First-principles data

| compound | space group | case | observed | functional | calculated minimum direct energy gap [eV] |
|---|---|---|---|---|---|
| Sr3ZnS4 | P4/mmm, #123 | - | - | DFT-HSE06 | 2.548 |
| Ca2Ti2SnO8 | C2/m, #12 | [001] axis strained by +3%, remaining dimensions unchanged | - | DD-RSH-CAM | 6.517 |
| Bi2TeSe2 | C2/m, #12 | - | Bi2TeSe2 (alloy, R-3m): band gap 0.25 eV (ARPES at 10-80 K) | HSE06+D3(BJ) | 0.754 |
| Al3In2P2Sb3 | Cm, #8 | - | - | B1WC | 1.499 |